Crystal & Symmetry & Method & Remark & Result & measured \\
\hline
USm$_{3}$Rb$_{3}$S$_{8}$ & R$\bar{3}$m & r2SCAN+rVV10 & - & atomic volume 30 Å^3/atom & - \\
Ag$_2$ZnBr$_2$Cl$_2$ & Pmn2$_1$, #31 & r2SCAN+rVV10 & - & Cl 3p orbital occupancy per atom 5.6; mean energy of the filled chlorine 3p states measured from the valence band edge -2.67 eV & - \\
MgMnF$_5$ & P-1, #2 & r2SCAN+U & - & average QTAIM charge of Mg 1.81 e; average QTAIM charge of Mn 2.08 e; average QTAIM charge of F -0.78 e & - \\
RbHTe & Amm2 & r2SCAN+rVV10 & - & hull distance 10 meV/atom; cohesive energy E$_c$ 2.57 eV per atom; calculated density 3.79 g/cm3; ΔE$_f$ with SOC -0.677 eV per atom & - \\
CuHf$_{2}$B$_{2}$ & Cmmm & DFT-r2SCAN & - & EFG V$_{zz}$ (Hf) -5.21 ×10²¹ V/m²; Hf quadrupolar asymmetry parameter η$_Q$ 0.10; Hf quadrupolar coupling constant C$_Q$ (absolute value) 424 MHz; highest pure quadrupole resonance frequency of hafnium 90.9 MHz; EFG V$_{zz}$ (Cu) -3.55 ×10²¹ V/m²; Cu quadrupolar asymmetry parameter η$_Q$ 0.19 & - \\
Sr$_2$SiSe$_2$S$_2$ & P2$_1$/m, #11 & r2SCAN+rVV10 shifted to the HSE06 gap & - & refractive index n$_b$ at 589 nm 2.29; principal refractive index at 589 nm (axis close to the bc-plane normal) 2.32; 589 nm refractive index for polarization 4° off the c-axis 2.39 & - \\
LaNiIrAs2 & P4/nmm & DFT-r2SCAN & metallic, and in good metals electrons carry most of the heat & Pugh's ductility index (B/G) 1.93; speed of sound (longitudinal) 4.91 km s⁻¹; transverse speed of sound 2.71 km s⁻¹; Debye sound velocity v$_D$ 3.02 km s⁻¹; T$_{Debye}$ 346 K; κ$_{ph}$,min 0.85 W/(m K) & - \\
RbPaCl$_6$ & R-3m, #166 & r2SCAN+rVV10 & - & Rb 4p orbital occupancy per atom 6.0; mean energy of the filled rubidium 4p states measured from the valence band edge -8.86 eV; Pa 6d orbital occupancy per atom 2.5; Pa 5f orbital occupancy per atom 1.6; mean energy of the filled protactinium 5f states measured from the valence band edge -1.27 eV; Cl 3p orbital occupancy per atom 5.3 & - \\
Ra$_3$SrS$_4$ & Cmmm, #65 & r2SCAN+rVV10 & - & E$_f$ -2.3 eV per atom & - \\
Mg7Rh & R-3m & DFT-r2SCAN & - & E$_f$ -0.1 eV per atom & - \\
PuNi$_4$ & C2/m, #12 & DFT-r2SCAN & - & atomic volume 14 Å^3/atom & volume 13.89 Å³/atom (diffraction) \\
ScMnGa5 & P4/mmm & DFT-r2SCAN & - & Sc 3d projected DOS at the Fermi level (states/eV per Sc atom) 0.44; Mn 3d projected DOS at the Fermi level (states/eV per Mn atom) 0.73; Ga 4s projected DOS at the Fermi level (states/eV per Ga atom) 0.038; Ga 4p projected DOS at the Fermi level (states/eV per Ga atom) 0.20 & - \\
C$_{18}$H$_{32}$CdN$_6$O$_6$S$_2$ & P-1, #2 & r2SCAN+rVV10 & - & hole mass along the b-axis 4.1 m_e & - \\
C$_{14}$H$_{14}$Cl$_2$FeN$_3$O$_3$ & P-1, #2 & r2SCAN+rVV10 & - & atomic volume 10 Å^3/atom & - \\
Hg(AsF$_6$)F & P2$_1$/c, #14 & r2SCAN+rVV10 & - & closest As–F contact distance 1.73 Å; closest Hg–F contact distance 2.09 Å & - \\
EuGe & Cmcm & DFT-r2SCAN & - & mean interband ε″ (800–2500 nm) 13 & - \\